First-principles data

1. Hf-Pd compound Hf5Pd3 in P4/mmm, Ni substituting for Pd (site 1 of 2), substituted fraction x = 1/12: r2SCAN unit-cell edge length a 3.258 Å, unit-cell edge length c 14.29 Å, mean dopant–neighbour distance over the 8 closest atoms 2.825 Å, lattice volume change on a per-atom basis -0.721 %
2. Ba-Cu-Ga compound Ba2CuGa7 in C222: r2SCAN unit-cell edge length a 6.349 Å, b 6.362 Å, unit-cell edge length c 10.78 Å
3. Hf-Rh-Au compound Hf4RhAu in P4/mmm: r2SCAN unit-cell edge length a 3.240 Å, unit-cell edge length c 11.13 Å
4. KAgF4 (potassium silver fluoride) in I4/mcm: HSE06 unit-cell edge length a 5.990 Å, unit-cell edge length c 11.60 Å [expt.: a = 5.9, c = 11.15 Å (KBrF4 type, X-ray powder diffraction)]
5. Sr3NiIrO6 (strontium nickel iridium oxide) in R-3c: r2SCAN unit-cell edge length a 9.614 Å, unit-cell edge length c 11.06 Å [expt.: a = 9.578, c = 11.132 Å (K4CdCl6 type)]
6. ZrSnSSe3 in Pmn21: r2SCAN+D3(BJ) unit-cell edge length a 3.755 Å, b 6.650 Å, unit-cell edge length c 12.32 Å, crystallographic density Dx 5.171 g/cm³, mean nearest-neighbour (NN) spacing 2.612 Å, mean layer spacing 6.159 Å
7. Ca4TiN4 (calcium titanium nitride) in P-1, Bi substituting for Ti, substituted fraction x = 1/4: r2SCAN unit-cell edge length a 6.053 Å, b 6.031 Å, unit-cell edge length c 9.051 Å, mean dopant–neighbour distance over the 4 closest atoms 2.230 Å, lattice volume change on a per-atom basis 2.364 %
8. chalcopyrite CdGeAs2 in I-42d: r2SCAN unit-cell edge length a 5.981 Å, unit-cell edge length c 11.30 Å [expt.: a = 5.943, c = 11.217 Å (tetragonal)]
9. GeSiCSn in Pmm2: r2SCAN unit-cell edge length a 3.666 Å, b 3.761 Å, unit-cell edge length c 10.67 Å, crystallographic density Dx 5.224 g/cm³, mean nearest-neighbour (NN) spacing 2.225 Å, shortest nearest-neighbor distance 2.061 Å
10. trigonal Cs3Bi2Br9, I substituting for Br (next to 1 Bi), substituted fraction x = 1/18: r2SCAN unit-cell edge length a 8.063 Å, unit-cell edge length c 10.01 Å, mean dopant–nearest-neighbour distance 2.948 Å, lattice volume change on a per-atom basis 1.567 %
11. La3InO6 in Cmc21, Pb substituting for In, 1 in 4: HSE06 unit-cell edge length a 9.459 Å, b 11.90 Å, unit-cell edge length c 5.857 Å, mean dopant–neighbour distance over the 4 closest atoms 2.200 Å, lattice volume change on a per-atom basis 0.829 %
12. GaTaO4 (gallium tantalum oxide) in I41md, W substituting for Ta, substituted fraction x = 1/8: r2SCAN unit-cell edge length a 6.542 Å, unit-cell edge length c 6.068 Å, mean dopant–neighbour distance over the 6 closest atoms 1.970 Å, lattice volume change on a per-atom basis -0.261 %
13. La8GeP3Te4 in R-3m, I substituting for Te (site 1 of 2), substituted fraction x = 1/8: r2SCAN unit-cell edge length a 8.791 Å, unit-cell edge length c 22.50 Å, mean dopant–neighbour distance over the 6 closest atoms 3.356 Å, lattice volume change on a per-atom basis 0.193 %
14. Hf2N2Se in Immm, Bi substituting for Se, substituted fraction x = 1/5: HSE06 unit-cell edge length a 3.618 Å, b 4.091 Å, unit-cell edge length c 12.17 Å, mean dopant–neighbour distance over the 4 closest atoms 2.902 Å, lattice volume change on a per-atom basis 2.882 %
15. Nb-Pt-Cu compound NbPt5Cu2 in C2/m: r2SCAN unit-cell edge length a 5.645 Å, b 5.645 Å, unit-cell edge length c 7.849 Å
16. Ge3SiC in Cm, B substituting for C (next to 3 Ge and 1 Si), 1 in 6: r2SCAN unit-cell edge length a 12.11 Å, b 3.622 Å, unit-cell edge length c 9.091 Å, mean dopant–neighbour distance over the 4 closest atoms 2.105 Å, lattice volume change on a per-atom basis 0.561 %
17. YMoB4 in Pbam: r2SCAN unit-cell edge length a 6.027 Å, b 11.64 Å, unit-cell edge length c 3.622 Å [expt.: a = 6.038, b = 11.672, c = 3.617 Å (X-ray diffraction, on the paper's own axes)]
18. AgAu3Hg4S4 in P-1: PBEsol unit-cell edge length a 6.254 Å, crystallographic density Dx 9.546 g/cm³, mean nearest-neighbour (NN) spacing 2.354 Å, average distance from S to its 3 nearest neighbors 2.359 Å
19. IrPd3Ge2Si2 in Pm: r2SCAN unit-cell edge length a 5.609 Å, b 3.518 Å, unit-cell edge length c 6.200 Å
20. CuAl2-type Ta2Ni in I4/mcm, Bi substituting for Ta, substituted fraction x = 1/16: r2SCAN unit-cell edge length a 6.213 Å, unit-cell edge length c 4.868 Å, mean dopant–neighbour distance over the 15 closest atoms 3.048 Å, lattice volume change on a per-atom basis 1.323 %
21. h-WO3 in P63/mcm, F substituting for O (next to 1 W), substituted fraction x = 1/18: r2SCAN unit-cell edge length a 7.441 Å, unit-cell edge length c 7.524 Å, mean dopant–nearest-neighbour distance 2.021 Å, lattice volume change on a per-atom basis 0.438 %
22. cubic perovskite BaZrO3, Na substituting for Ba, substituted fraction x = 1/8: r2SCAN unit-cell edge length a 4.199 Å, mean dopant–neighbour distance over the 12 closest atoms 3.012 Å, lattice volume change on a per-atom basis -0.435 %
23. CoNi5Ge2 (cobalt nickel germanide) in Pbam: r2SCAN unit-cell edge length a 5.012 Å, b 10.04 Å, unit-cell edge length c 3.518 Å
24. InGaS3 (indium gallium sulfide) in P61, Ru substituting for In, substituted fraction x = 1/6: r2SCAN unit-cell edge length a 6.750 Å, unit-cell edge length c 17.99 Å, mean dopant–neighbour distance over the 5 closest atoms 2.350 Å, lattice volume change on a per-atom basis -1.067 %